Calculated properties

Q: What does r2SCAN give for HgZn4Te5 [R3m] (at 1 GPa)?
A: The lowest q = 0 optical phonon frequency ν$_{opt}$ (minus sign if imaginary) is 20.00 cm⁻¹.

Task: estimate the r2SCAN result for MgLaZn$_{2}$Ge$_{2}$ [P-3m1].
Answer: N(E) within ~0.2 eV of E$_{F}$ 0.294 states/eV per atom, Drude plasma energy ħω_p averaged over directions 5.237 eV, in-plane Drude plasma frequency 5.945 eV, ħω_p,c 3.403 eV, (ρλ)_avg over directions 15.71 10⁻¹⁶ Ω m² and in-plane ρλ product 12.46 10⁻¹⁶ Ω m²

Task: estimate the r²SCAN+rVV10 result for NaIn3P2Te2 [P-4m2] (-1% biaxial strain in the (001) plane).
Answer: E$_{strain}$ 1.225 meV/atom and half-trace of the in-plane stress tensor (compression negative) -0.643 GPa

Task: estimate the LDA result for InTe [Fm-3m] (+1.2% equibiaxial strain in (111)).
Answer: atomic volume 28.3 Å3/atom
When unstrained InTe (Fm-3m) is measured, the volume is 29.22 Å³/atom (diffraction).

Q: What does BEEF-vdW give for InAl3P4 [P-43m]?
A: The atomic volume is 22.1 Å3/atom.

Task: estimate the r2SCAN result for rock-salt TiC [Fm-3m] (+1.5% uniaxial strain along [001]).
Answer: volumetric mass density 4.863 g/cm3, avg. NN distance r$_{NN}$ 2.157 Å, shortest C–X distance (X in the first shell) 2.157 Å, longest C–X distance (X = first-shell neighbor) 2.196 Å and avg. transverse strain ε$_{T}$ -0.298 %
When unstrained TiC (cubic, Fm-3m) is measured, the density is 4.9 g/cm³.

Task: estimate the MACE-MPA-0 (machine-learned potential) result for YCu2Al3 [P6/mmm] (+4.5% shear strain between [0001] and [11-20]).
Answer: E$_{strain}$ 7.943 meV/atom and stress in shear 3.347 GPa

Task: estimate the PBEsol result for VGeAs [I4mm] (with the lattice vectors of NbGeAs).
Answer: N(E) within ~0.2 eV of E$_{F}$ 0.671 states/eV per atom and mean Fermi velocity ⟨v$_{F}$⟩ 3.275 10⁵ m/s

Q: What does PBEsol give for Pd$_{3}$PtIn$_{4}$ [Pm]?
A: The N(E) within ~0.2 eV of E$_{F}$ is 0.409 states/eV per atom.

Q: What does r²SCAN+SOC give for La$_{2}$PdSi [Amm2] (with the lattice vectors of La$_{2}$CuSi)?
A: The N(E) within ~0.2 eV of E$_{F}$ is 0.778 states/eV per atom and the mean Fermi velocity ⟨v$_{F}$⟩ is 2.470 10⁵ m/s.

Q: What does PBEsol give for Cu$_{2}$SnS$_{3}$ [Cc]?
A: The shortest Sn–X distance (X in the first shell) is 2.417 Å and the longest Sn–X distance (X = first-shell neighbor) is 2.519 Å.

Task: estimate the r2SCAN result for LiLuPdSn [F-43m] (with the lattice vectors of LiLuNiSn) (remark: without LO-TO splitting).
Answer: top zone-centre optical mode 383 cm⁻¹

Q: What does vdW-DF-cx give for Sc$_{2}$CuAg [P4/mmm] (remark: doubtful: it includes the strain energy of another functional's geometry)?
A: The ΔE$_{f}$ is -0.31 eV/atom.

Task: estimate the HSE06 result for Zn$_{2}$ScGa$_{3}$O$_{8}$ [R-3m] (remark: without LO-TO splitting).
Answer: top zone-centre optical mode 695 cm⁻¹

Q: What does PET-OMat-S (machine-learned potential) give for Ta$_{2}$Mo$_{2}$CN [Imm2]?
A: The atomic volume is 13.1 Å3/atom.

Task: estimate the MS2 result for Sr2GaSi [Amm2].
Answer: atomic volume 29.4 Å3/atom

Q: What does PBEsol give for Cd$_{2}$MgZn$_{3}$Te$_{6}$ [P1]?
A: The B$_{0}$ is 44 GPa.

Q: What does PBEsol give for CsNbO3 [P4mm]?
A: The ΔE$_{f}$ is -2.56 eV/atom.

Q: What does PBEsol give for YPd$_{2}$AlGa$_{2}$ [P-3m1] (with the lattice vectors of YPd$_{2}$ZnGa$_{2}$)?
A: The N(E) within ~0.2 eV of E$_{F}$ is 0.462 states/eV per atom, the Drude plasma energy ħω_p averaged over directions is 5.322 eV, the in-plane Drude plasma frequency is 5.498 eV, the ħω_p,c is 4.952 eV, the (ρλ)_avg over directions is 11.52 10⁻¹⁶ Ω m² and the in-plane ρλ product is 10.87 10⁻¹⁶ Ω m².

Task: estimate the PBEsol+DMFT result for C49 TiSi$_{2}$ (+2% equibiaxial strain in (100)).
Answer: largest persistent d-electron local moment in the paramagnet 0.073 μB, largest instantaneous d-shell moment m$_{inst}$ 1.633 μB and effective mass enhancement 1.104

Q: What does r2SCAN give for Ba$_{2}$ZrSnO$_{6}$ [Fm-3m] (remark: without LO-TO splitting)?
A: The top zone-centre optical mode is 776 cm⁻¹.

Task: estimate the r2SCAN result for K$_{3}$VO$_{4}$ [I-42m].
Answer: atomic volume 20.1 Å3/atom
In experiments on it, the volume is 17.82 Å³/atom (diffraction).

Task: estimate the PBEsol result for HgTlAlSeTe$_{3}$ [P1].
Answer: atomic volume 31.6 Å3/atom

Q: What does PBEsol give for BN [F-43m] (+3% shear strain between [110] and [001])?
A: The E$_{strain}$ is 7.519 meV/atom and the stress in shear is 13.68 GPa.